Calculated properties

1. NaMn2SbTe in #109: r2SCAN+rVV10 net magnetic moment μ 0.00 Bohr magnetons per atom
2. vanadium antimonate in #109, start: HSE06: G₀W₀@HSE06 HSE06+G0W0 band gap 2.14 eV, smallest same-spin direct gap from G0W0 on top of HSE06 2.79 eV, spin splitting of the conduction band edge (HSE06+G0W0) 0.33 eV, energy separation between spin-up and spin-down valence band maxima from one-shot GW on HSE06 2.12 eV
3. Rb2Be2O3 in #199: HSE06 net magnetic moment μ 0.00 Bohr magnetons per atom
4. KAg2BS3 in #59: r2SCAN+rVV10 atomic volume 21.1 Å³/atom
5. ScNiGa in #189: r²SCAN density 6.26 g/cm^3, E_coh per atom 4.51 eV/atom, density of states at the Fermi level 0.80 per eV per atom
6. LiHf2Mo in #225: r²SCAN net magnetic moment μ 0.00 Bohr magnetons per atom
7. YbAu in #63: r²SCAN atomic volume 24.0 Å³/atom [expt.: YbAu (Pm-3m): volume 22.62 Å³/atom (diffraction)]
8. CsLuOF2 in #194, spin polarization neglected: HSE06 calculated band gap Eg 5.69 eV
9. RbCuZnS2 in #87: r²SCAN calculated band gap Eg 0.43 eV
10. RbPdCrF6 in #38, transition: Néel: PBE linear response, Monte Carlo Néel temperature from linear-response theory 167 K
11. Ni4TeO8 in P-1: r2SCAN+U calculated band gap Eg 0.54 eV
12. Al2CrS4 in #82: r²SCAN largest atomic magnetic moment 3.36 μ_B, μ_0M_s 0.00 T, lowest energy among non-FM spin configurations, referenced to FM -1 meV per magnetic atom